Simulation summary

| formula | space group | functional | shear modulus [GPa] | Young's modulus [GPa] | measured |
|---|---|---|---|---|---|
| BaGe | Cmcm | r²SCAN+rVV10 | 20 | 50 | - |
| Ti3TaN | Pm-3m | r²SCAN+rVV10 | 99 | 254 | - |
| cotunnite HfO₂ | - | r2SCAN | 104 | 275 | HfO2 (P21/c): shear modulus 109.2 GPa (powder, sonic resonance at room temperature), Young's modulus 283.6 GPa (powder, sonic resonance at room temperature) |
| Sc₄In₃Ga intermetallic | P4/mmm | r2SCAN | 41 | 104 | - |